Crystal; Space group; System; Functional; Remark; Result; experimental value
CaSbO2I; I4mm; -; r²SCAN; -; volume 20.7 Å^3/atom; -
La2Mg3Al; P63/mmc; -; GGA-PBEsol; -; "logarithmic average phonon frequency ω_log 7.7 meV; clean-limit London penetration depth 91 nm; intrinsic coherence length ξ0 35 nm; spread of SC gap Δ(k) over the FS 29 %; λ⟨ω²⟩ 126 meV²"; -
KBiTe2; R-3m; -; r²SCAN; -; "DOS effective mass of electrons mde 0.281 m_e; effective electron mass mn* in the direction of lowest mass 0.13 m_e; m*e along the heaviest axis 1.56 m_e; interband spacing to the next-higher band at the electron band edge 0.80 eV; hole density-of-states effective mass 8.651 m_e; smallest principal effective mass of holes 0.935 m_e"; -
K2SbO2(PO4); Cmcm; -; r²SCAN; -; net magnetic moment μ 0.00 μB/atom; -
CaLaReH6; F-43m; temperature: 300, bands: hse06, carriers: holes, doping: 19; strained cells' levels (r2SCAN, without spin-orbit coupling); -; hole deformation potential Ξh 0.5 eV; -
TlSbSe2; Fd-3m; -; r²SCAN; -; volume 28.5 Å^3/atom; TlSbSe2 (Cmmm): volume 28.21 Å³/atom (diffraction)
LuSeS; P4/nmm; -; r²SCAN; -; "minimum plasma energy over polarizations 0.84 eV; integrated solar absorptance A_sol of an optically flat surface 41 %; plasmonic figure of merit −ε′/ε″ at 633 nm 1.32; reflectance at 633 nm 67 %; T_vis (daylight, 10 nm thick film) 87 %"; -
RbTlCr2O8; C2/m; -; HSE; -; theoretical band gap 3.22 eV; -
LaNi2H4; P6/mmm; -; r²SCAN; -; formation energy -0.28 eV/atom; -
TiFeCoAl; P4/nmm; -; r²SCAN; -; "crystal density 6.58 g/cm^3; decomposition energy (negative if stable) -10 meV atom⁻¹; E_coh 4.88 eV/atom; total density of states (TDOS) at EF 0.07 per eV per atom"; -
KSbO2; C2/c; -; rev-vdW-DF2; -; net magnetic moment μ 0.00 μB/atom; -
Tl3PO4; P-3; -; r2SCAN+rVV10; -; net magnetic moment μ 0.00 μB/atom; -
NdN; Fm-3m; -; HSE; 4f levels left out; theoretical band gap 0.58 eV; -
Nb6HgIn; Pm-3; -; GGA-PBEsol; -; volume 18.0 Å^3/atom; -
rhombohedral NaAsF6; R-3; -; r²SCAN; without LO-TO splitting; ω_max(Γ) 684 cm⁻¹; -
NaYGeSe4; P21; -; r²SCAN; -; theoretical smallest direct band-gap energy Eg,dir 1.97 eV; -
RaBa3Ta2O9; P-3c1; gap: G0W0; the Bethe-Salpeter equation (on r2SCAN's bands, from G0W0's gap); -; theoretical E_opt (lowest bright exciton, QP gap from G0W0) 4.85 eV; -
Ra5Cu2As2F6; R-3m; -; the Wannier-Mott model (on r2SCAN's masses and permittivity); -; "exciton binding energy Eb (Wannier–Mott model) 0.054 eV; a_exc (Wannier-Mott) 24.5 Å"; -
AgC4N3; Cmcm; -; r²SCAN; -; net magnetic moment μ 0.00 μB/atom; -
Li2PdH2; I4/mmm; -; r²SCAN; -; "crystal density 4.12 g/cm^3; decomposition energy (negative if stable) -25 meV atom⁻¹; total density of states (TDOS) at EF 0.07 per eV per atom"; -
Li4Ti11B6O12; P31m; -; r²SCAN; -; net magnetic moment μ 0.00 μB/atom; -
BaSb2F12; P-1; -; HSE06+D3; -; formation energy -2.77 eV/atom; -
CaSn; Cmcm; -; r²SCAN; -; "minimum plasma energy over polarizations 2.29 eV; integrated solar absorptance A_sol of an optically flat surface 59 %; plasmonic figure of merit −ε′/ε″ at 633 nm 0.00; reflectance at 633 nm 45 %; T_vis (daylight, 10 nm thick film) 23 %"; -
YBiSe; P4/nmm; wavelength: 633, thickness: 10; r2SCAN+rVV10, from the optical spectrum; -; plasma frequency ωp of the free electrons 4.90 eV; -
KNa2HSe2; P63mc; -; HSE; -; theoretical smallest direct band-gap energy Eg,dir 3.04 eV; -
Hf2SnC MAX phase; -; -; PBEsol, quasi-harmonic to first order; -; "mean linear thermal expansivity at room temperature calculated with the PBEsol functional 7.2 ×10⁻⁶ K⁻¹; PBEsol mean coefficient of linear thermal expansion (CLTE) between 300 and 1000 K 8.0 ×10⁻⁶ K⁻¹; Grüneisen γ (PBEsol, 300 K) 1.50; (∂P/∂T)_V at room temperature from PBEsol 3.18 MPa/K"; linear thermal expansion coefficient 8.1 10⁻⁶/K (211 MAX phase, polycrystal, dilatometry)
Li3Al; Fm-3m; -; isotropic Eliashberg theory in PBEsol; -; isotropic Migdal–Eliashberg critical temperature 1.6 K; -
W2MoSe4S2; P3m1; -; r2SCANh; -; energy gap at the r²SCANh level 1.22 eV; -
Ba2ScF7; Immm; -; r2SCAN, of the electrons alone, at long wavelengths; -; "optical refractive index 1.615; Δn 0.018"; -
NbMoTe4; Cm; -; PBEsol with the coupling to phonons; -; Sommerfeld coefficient 14.70 mJ/(mol K²); -
Sr2Mg7As6; R-3; -; r²SCAN; -; formation energy -1.00 eV/atom; -
LuCuS2; Pnma; -; r²SCAN; -; "fraction of the phonon thermal conductivity carried by interband tunneling at room temperature (r2SCAN BTE) 9 %; ratio of the largest to the smallest principal lattice thermal conductivity at room temperature calculated with r2SCAN 1.4; κ_lat along the lowest-conductivity axis (T = 300 K, r²SCAN) 1.77 W/m·K; mode-averaged phonon linewidth normalized by frequency at room temperature with the r2SCAN meta-GGA 4.7 %; largest eigenvalue of κ_lat (r2SCAN, phonon BTE, T = 300 K) 2.46 W/m·K; κ-weighted median phonon MFP (r2SCAN, BTE, 300 K) 38.3 nm"; -